Calculated properties

Mn2AlSb (P21, monoclinic), (100) plane strained biaxially by +1.6%
functional: PBE
unit cell dimension a: 4.879 Å
length of lattice vector b: 5.072 Å
c: 5.023 Å
density: 6.910 g/cm³
mean distance to the closest neighbouring atom: 2.547 Å
d_min(Mn–first shell): 2.519 Å

α-lithium oxide, (001) plane strained biaxially by +3.6%
functional: PBEsol
volume: 8.5 A^3/atom
expt.: unstrained Li2O (Fm-3m): volume = 8.26 Å³/atom (diffraction)